DFT results

compound & symmetry & system & measured & functional & result \\
\hline
In$_3$GaSe$_2$S$_2$ & P3m1 & +1.5% biaxial strain in the (0001) plane & - & PET-MAD-S 1.6+D3(BJ) (machine-learned potential) & E$_{strain}$ 3.533 meV/atom; half-trace of the in-plane stress tensor (compression negative) 1.370 GPa \\
cubic Ba$_2$BiTaO$_6$ & Fm$\bar{3}$m & - & Ba2BiTaO6 (R-3): band gap = 3.2 eV (film, 40 nm, optical absorption) & HSE06@PBE & calculated band gap 3.77 eV \\
Cd$_4$HgSe$_5$ & P6$_3$mc & - & - & MACE-MPA-0+D3(BJ) (machine-learned potential) & bulk elastic modulus 44 GPa \\
Ag2SnWO6 & R-3 & - & - & PET-OMat-S (machine-learned potential) & VRH shear modulus G 69.80 GPa; isotropic Young's modulus in the Voigt–Reuss–Hill (VRH) scheme 183.1 GPa; ν$_{VRH}$ 0.312; longitudinal sound speed in the polycrystalline material 5.588 km/s; transverse wave speed c$_T$ in a polycrystalline solid 2.924 km/s; Debye temperature from elastic constants 419.6 K \\
Sc$_2$AlN$_3$ & P$\bar{3}$m1 & - & - & DFT (PBE) & atomic volume 10.5 Å^3/atom \\
Mn$_2$AlB$_2$ MAB phase & - & +1% uniaxial strain along [100] & unstrained Mn2AlB2 (Cmmm): ordered moment = 0.71 μB (for Mn, at 1.6 K, by neutron diffraction) & DFT (r2SCAN) & near-Fermi-level density of states (DOS, window half-width ≈ 0.2 eV) 0.758 states/eV per atom; spin polarisation near the Fermi level -33.69 %; largest single-site spin moment (m$_{max}$) 2.233 μB \\
rock-salt MnTe & Fm-3m & on the lattice of CrTe & unstrained MnTe (NiAs type, P63/mmc): ordered moment = 5 μB (for Mn); unstrained MnTe (hexagonal, P63/mmc): longitudinal speed of sound = 3.32 km/s (306 K, in 40 kOe magnetic field), transverse speed of sound = 1.83 km/s (81 K, in 40 kOe magnetic field) & DFT (PBE) & c$_{12}$ 14.34 GPa; c$_{44}$ 22.27 GPa; largest single-site spin moment (m$_{max}$) 4.066 μB; ν$_{VRH}$ 0.226; longitudinal sound speed in the polycrystalline material 3.585 km/s; transverse wave speed c$_T$ in a polycrystalline solid 2.133 km/s \\
Ge$_7$Si & P3m1 & -2.25% uniaxial strain along [11-20] & - & r²SCAN0 & calculated E$_g$^dir 1.559 eV \\
δ-AuSn & - & - & volume = 22.35 Å³/atom (diffraction) & DFT (PBE) & atomic volume 23.9 Å^3/atom \\
SrAg2Si2 & I4/mmm & - & - & DFT (PBEsol) & near-Fermi-level density of states (DOS, window half-width ≈ 0.2 eV) 0.297 states/eV per atom \\
Gd2SiMoO8 & I-4 & - & - & DFT (r2SCAN) & total magnetic moment per atom 1.17 μB/atom \\
cubic BaZrO$_3$ & - & -1.6% uniaxial strain along [110] & - & DFT (r2SCAN) & electron effective mass 0.49 mₑ \\